YHgIn2 (P4/mmm) by DFT (r2SCAN) → CIE 1976 lightness 89, CIELAB a* -2, CIE 1976 b* coordinate 3, C* (CIELAB color) 3
CoSnBr6 (C2/c) by hybrid DFT (HSE06) → computed smallest direct band-gap energy Eg,dir 2.91 eV, computed Eg^SOC 2.78 eV
Mg4AuBi (P4/mmm) by DFT (r2SCAN) → unscreened plasma frequency 4.64 eV, root-mean-square Fermi velocity 8.00 ×10⁵ m/s, bulk resistivity × electron mean free path 19.2 ×10⁻¹⁶ Ω m², minimum unscreened plasma frequency 4.57 eV, largest principal value of ωp 4.67 eV, resistivity scaling figure of merit ρλ for the best axis 18.5 ×10⁻¹⁶ Ω m²
RbTl2Cu2F7 (I4/mmm) by r²SCAN+U → nearest-neighbour Cu–F distance 1.87 Å, nearest-neighbour Tl–F distance 2.83 Å, nearest-neighbour Rb–F distance 2.87 Å
Nb3Te2 (P21/m) by DFT (r2SCAN) → C46 7.0 GPa
K3Ta(O2)4 (I-42m) by DFT (r2SCAN) → principal EFG component Vzz at the Ta site -27.5 ×10²¹ V/m², EFG asymmetry (Ta) 0.00, magnitude of CQ(Ta) 2108 MHz, maximum tantalum nuclear quadrupole resonance (NQR) frequency 452 MHz
SrPdPtSn2 (P4/nmm) by DFT (r2SCAN) → g(EF) 0.43 per eV per atom
D023 ZrAl3 (I4/mmm) by DFT (r2SCAN) (remark: metallic, and in good metals electrons carry most of the heat) → electronic thermal conductivity LσT at 300 K (Wiedemann–Franz) 72 W/m-K, Pugh's ductility index (B/G) 1.21, speed of sound (longitudinal) 7.48 km s⁻¹, sound velocity vT (shear mode) 4.69 km s⁻¹, average sound speed v_avg 5.16 km s⁻¹, Debye temperature TD 595 K, minimum lattice thermal conductivity 1.4 W/m-K [measured: Debye temperature = 577 K (single crystal, 295 K, from elastic constants, ultrasonic velocities)]
Cr2C (Pnnm) by DFT (r2SCAN) → reflectivity (450 nm) 47 %, reflectivity (550 nm) 53 %, reflectivity (633 nm) 61 %, reflectivity (650 nm) 62 %
Zr4AuGa3 (Pmm2) by DFT (r2SCAN) (remark: metallic, and in good metals electrons carry most of the heat) → Pugh's ductility index (B/G) 2.41, speed of sound (longitudinal) 4.89 km s⁻¹, sound velocity vT (shear mode) 2.53 km s⁻¹, average sound speed v_avg 2.83 km s⁻¹, Debye temperature TD 312 K, minimum lattice thermal conductivity 0.76 W/m-K
PdAuGa (P-62m) by DFT (r2SCAN) → imaginary part of the interband dielectric function at 3 eV 11, imaginary part of the interband dielectric function at 5 eV 7.0
Rb2HgNpCl6 (R-3) by r²SCAN+rVV10 → ΔEf -2.01 eV/atom
C26H28N6O4S2 (P-1) by r²SCAN+rVV10 → hole effective mass at 9° from the a axis 5.1 m_0, hole mass 4° off [01−1] 31 m_0
C14H12MnN2O6 (P21/c) by r²SCAN+rVV10 → electron effective mass along b 6.3 m_0, electron m* at 6° relative to the c axis 9.7 m_0, me* at 6° from the (100) plane normal 40 m_0
Ca3YIn2 (Pmc21) by DFT (r2SCAN) → volume-normalised absorption cross-section of a small spherical particle in water over 400–700 nm 25 μm²/μm³, volume-normalised absorption cross-section of a small spherical particle in water over 700–1350 nm 5.7 μm²/μm³
Sr2LaAl9 (R-3m) by DFT (r2SCAN) → ε′(633 nm) -11, imaginary relative permittivity (2nk) at 633 nm 28
SrNi2Ti2O7 (Fmm2) by r²SCAN+U → electron effective mass along a 2.0 m_0, electron effective mass me* along the c direction 2.1 m_0, electron effective mass along b 23 m_0
Y6SiP2S3 (C2/m) by DFT (r2SCAN) → CIE 1976 lightness 58, CIELAB a* 2, CIE 1976 b* coordinate -1, C* (CIELAB color) 2
Rb2CdGeBr6 (R-3) by r²SCAN+rVV10 → E(VB) − E(VB−1) 0.98 eV
MgZr2Zn (P4mm) by DFT (r2SCAN) → V/N 20.5 Å³ per atom
Cs2MoBr5Cl (Fmm2) by r²SCAN+U+rVV10 → me* 1.90 m_0
C9H6OS (Pc) by r²SCAN with spin–orbit coupling → valence-band spin splitting 0.00 meV, spin-splitting energy ΔE (CB) 0.00 meV
Li2Sr5Cl12 (C2/m) by r²SCAN+rVV10 → electron effective mass for density of states calculations 0.46 m_0, effective conduction band density of states (300 K) 7.9e+18 per cm³, gap to the next-higher conduction band 0.30 eV, valence-band hole effective mass 2.1 m_0, density-of-states mass md* for holes 6.2 m_0, effective DOS Nv (T = 300 K) 3.9e+20 per cm³
Y6MgRh2 (Immm) by DFT (r2SCAN) → mean Bader charge on yttrium atoms 1.03 e, mean Bader charge on magnesium atoms -1.18 e, mean Bader charge on rhodium atoms -2.51 e